Within DFT-PBE, orthorhombic Hf3N5TiV (space group Imm2) (+2% uniaxial deformation along [010], cell otherwise fixed) (remark: doubtful) is found to have a mean distance to the nearest neighbour of 2.193 Å, a shortest distance from Hf to its first shell of neighbours of 2.182 Å and a longest distance from Hf to its first shell of neighbours of 2.264 Å.
Ti3AuC (space group Pm-3m) was studied in rSCAN, where its volume equals 14.4 Å³/atom.
hexagonal GaN6Sc5 (space group P-6m2) (uniaxial [0001] strain of +1.5%) was studied in DFT (r2SCAN), where its mean electron mass equals 0.57 m_e.
trigonal ordered W0.5Mo0.5S0.5Se1.5 (space group P3m1) (under biaxial strain of +3% in the (0001) plane) was studied in TASK (remark: doubtful: the gap is so narrow that the bands may be inverted), where its hole mass (harmonic mean over directions) equals 0.649 m_e.
Within DFT (LDA), hexagonal ordered Cd0.5Zn0.5S (space group P6_3mc) is found to have a calculated smallest direct gap of 1.444 eV.
Within DFT-PBEsol, monoclinic Bi2Ge2Se2Te3 (space group Cm) is found to have a volume of 29.4 Å³/atom.
monoclinic MoS4Sn (space group Cm) (uniaxial [010] strain of -0.8%) was studied in PBE+D3(BJ), where its calculated band gap equals 0.00 eV.
Within PBEsol+D3(BJ), trigonal Al2GaSiSr (space group P-3m1) is found to have an energy of formation of -0.22 eV/atom.
Within DFT-PBEsol, monoclinic Fe2MnNi6Pd3 (space group Pm) is found to have a density of states within about 0.4 eV of the Fermi level of 0.778 states/eV per atom, a spin polarisation near the Fermi level of -40.59 % and a largest spin moment on one atom of 3.439 μB.
rhombohedral ordered Ga0.5In0.5As0.5Sb0.5 (space group R3m) was studied in PBE+D3, where its energy of formation equals -0.14 eV/atom.
Within DFT-PBE, hexagonal BN2Ni (space group P-6m2) is found to have a density of states at the Fermi level of 0.386 states/eV per atom.
Within DFT (LDA), trigonal Cd2Ga2O5 (space group P-3m1) (pressurized to 6 GPa) is found to have a lowest optical phonon at the zone centre (negative if imaginary) of 62.74 cm⁻¹.
Within DFT-PBE, MgNb2O6 (space group P-421m) (+2.25% uniaxial strain along [110], other dimensions held) is found to have an energy relative to the unstrained cell of 6.120 meV/atom and a uniaxial stress, positive in tension of 7.646 GPa.
Within DFT-PBE, antifluorite CoLi6O4 (remark: doubtful) is found to have a mean electron mass of 2.74 m_e.
orthorhombic AlN3ScY (space group Imm2) was studied in DFT (LDA), where its lattice constant a equals 3.120 Å, its lattice constant b equals 4.595 Å, its lattice constant c equals 9.376 Å, its density equals 5.012 g/cm³ and its mean distance to the nearest neighbour equals 2.138 Å.
Within PET-OMat-S+D3(BJ) (machine-learned potential), tetragonal BiClO (pressurized to 2 GPa) (remark: without LO-TO splitting) is found to have a top optical phonon of 489 cm-1.
Within MACE-MPA-0 (machine-learned potential), orthorhombic CdCuO4Sn2 (space group Amm2) (remark: doubtful: it relaxed to a cell whose proportions differ from the given one's by over 8%; without LO-TO splitting) is found to have a top optical phonon of 453 cm-1.
Within revPBE, orthorhombic ordered Si1.5Ge0.5C (space group Imm2) (+1.6% uniaxial deformation along [100], cell otherwise fixed) is found to have a density of states within about 0.2 eV of the Fermi level of 0.128 states/eV per atom.
rhombohedral ordered InP0.5As0.5 (space group R3m) was studied in DFT-PBEsol (remark: without LO-TO splitting), where its top optical phonon equals 319 cm-1.
trigonal LaO3Y (space group P3m1) was studied in CHGNet 0.3.0+D3(BJ) (machine-learned potential), where its volume equals 15.0 Å³/atom.
pyrochlore Cd2O7Ta2 was studied in PW91+U, where its volume equals 13.2 Å³/atom. Experiment gives it a volume of 12.71 Å³/atom (diffraction).
Within r2SCAN+rVV10, tetragonal CdPbSe2 (space group P4mm) (pressurized to 1 GPa) is found to have a change in volume of -3.382 %.
hexagonal ordered Ti2Ge0.5Si0.5 (space group P-6m2) was studied in PET-OMat-S (machine-learned potential), where its bulk modulus equals 134 GPa.
Within DFT (LDA), tetragonal AlBa2NbO6 (space group P4/mmm) (remark: doubtful: it includes the strain energy of another functional's geometry) is found to have an energy of formation of -3.44 eV/atom.
hexagonal CuMgO2 (space group P-6m2) was studied in SevenNet-0 (machine-learned potential), where its lowest optical phonon at the zone centre (negative if imaginary) equals 179.8 cm⁻¹.
Within HSEsol, LiCoF4 (space group P21/c) (no spin) is found to have a calculated band gap of 3.44 eV.
Within MACE-MPA-0 (machine-learned potential), rocksalt InN (space group Fm-3m) ((001) in-plane biaxial strain of +2.4%, no out-of-plane cell relaxation) is found to have an energy relative to the unstrained cell of 16.17 meV/atom and a mean in-plane stress, positive in tension of 7.735 GPa.
Within HSE06@PBE, rhombohedral AgBiSeTe (space group R3m) is found to have a calculated band gap of 0.56 eV.
hexagonal InMnO3 (space group P6_3/mmc) (under biaxial strain of -0.8% in the (0001) plane) was studied in PET-OMat-S (machine-learned potential) (remark: not the ground state), where its volume equals 12.1 Å³/atom.
Within rSCAN, Mn2SeTe (space group P-6m2) is found to have a largest spin moment on one atom of 4.247 μB.
Within DFT-PBE, trigonal ordered ScIn0.5Ga0.5O3 (space group P-3m1) (uniaxial [0001] strain of -0.75%) is found to have a lowest optical phonon at the zone centre (negative if imaginary) of 63.19 cm⁻¹, a mean electronic relative permittivity of 4.797 and a long-wavelength refractive index (mean over directions) of 2.190.
Within SevenNet-0 (machine-learned potential), Fe2Co3Ni (space group Cm) (+2.25% biaxial strain in the (100) plane) is found to have a volume of 11.2 Å³/atom.